| Crystal | Space group | Case | Method | Result | lab value |
|---|---|---|---|---|---|
| O3-type sodium thiochromite (11-20) surface | R-3m | film thickness 8.8 Å | r2SCAN meta-GGA | calculated band gap 0.5 eV | - |
| tetragonal CuPt | P4/mmm | - | EAM (force field) | shear modulus (Hill average) 52.01 GPa; Young's modulus (Hill average) 143.2 GPa; Poisson's ratio (Hill average) 0.377; longitudinal speed of sound in a polycrystal 3.958 km/s; transverse speed of sound in a polycrystal 1.760 km/s; elastic Debye temperature 252.8 K | CuPt (R-3m): Debye temperature 314 K (from the low-temperature heat capacity, on a sample with 50.44 at.% Pt) |
| C54 TiGe2 | Fddd | (100) surface, 5.1 Å film | PET-MAD-S 1.6 (machine-learned potential) | surface energy 1.1 J/m² | - |
| Cu2Al3 | P-3m1 | - | PW91 | density of states within about 0.2 eV of the Fermi level 0.256 states/eV per atom | - |